{"formula": "antifluorite lithium selenide", "sg": "#225", "xc": "PET-OMat (a learned potential that was trained on PBE), at its own relaxed structure and not DFT's", "formation energy [eV/atom]": -1.27, "expt.": "formation enthalpy = -425.8 kJ/mol (electrochemistry and calorimetry)"}
{"formula": "dhcp lanthanum", "xc": "BEEF-vdW", "magnetic moment [Bohr magnetons per atom]": 0.00}
{"formula": "calcite-type GaBO3", "sg": "R-3c", "xc": "hybrid DFT (HSE06)", "theoretical VBM–CBM gap [eV]": 6.20}
{"formula": "Bi4Ge3O12", "sg": "I-43d", "xc": "DFT-LDA", "ε_s": 16.2, "expt.": "static permittivity = 16.4 (single crystal, dielectric measurement versus frequency)"}
{"formula": "Ruddlesden–Popper Sr3Ti2O7", "xc": "MS2", "theoretical smallest valence-to-conduction band separation at the same k-point [eV]": 2.58}
{"formula": "In(OH)3", "sg": "R-3", "xc": "revTPSS", "atomic volume [A^3/atom]": 9.3}
{"formula": "calcium hexaboride", "sg": "#221", "xc": "r2SCAN+D4", "cell length a [Å]": 4.125, "expt.": "a = 4.145 Å (cubic)"}
{"formula": "YAG garnet", "case": "on the r2SCAN structure", "xc": "r2SCAN with independent particles and r2SCAN's gap", "electronic dielectric constant": 3.42, "expt.": "electronic permittivity = 3.5 (garnet)"}
{"formula": "double perovskite barium yttrium tantalate", "sg": "#225", "xc": "revPBE", "electronic dielectric constant": 4.56}
{"formula": "zirconium triselenide", "sg": "#11", "xc": "hybrid DFT (HSE06)", "theoretical VBM–CBM gap [eV]": 1.22, "expt.": "optical gap = 1.25 eV (ZrSe3 type)"}
{"formula": "InSb2S4Cl", "sg": "#12", "xc": "r2SCAN+D4", "atomic volume [A^3/atom]": 24.5, "expt.": "volume = 24.32 Å³/atom (293 K, diffraction)"}
{"formula": "TlCr5Se8", "sg": "C2/m", "xc": "vdW-DF-cx", "formation energy [eV/atom]": -0.52}
{"formula": "fluorite-type lanthanum dihydride", "xc": "revTPSS", "atomic volume [A^3/atom]": 15.0, "expt.": "volume = 15.09 Å³/atom (diffraction)"}
{"formula": "cesium antimony iodide", "sg": "#164", "case": "on the r2SCAN+rVV10 structure", "xc": "G0W0 from r2SCAN", "theoretical smallest valence-to-conduction band separation at the same k-point [eV]": 2.41}
{"formula": "alpha-SnS", "sg": "Pnma", "xc": "r2SCAN+rVV10", "theoretical smallest valence-to-conduction band separation at the same k-point [eV]": 1.26, "expt.": "smallest direct gap = 1.3 eV (orthorhombic, bulk)"}
{"formula": "cubic cesium lead chloride", "xc": "DFT (r2SCAN)", "elastic stiffness constant C66 [GPa]": 5.4}